Computed values

NbBiBa2O6 (space group Amm2) | HSE06@PBE | computed minimum direct band gap: 1.660 eV [lab value: NbBiBa2O6 (double perovskite, R-3): smallest direct gap 3.24 eV (film, UV-vis transmission and reflection)]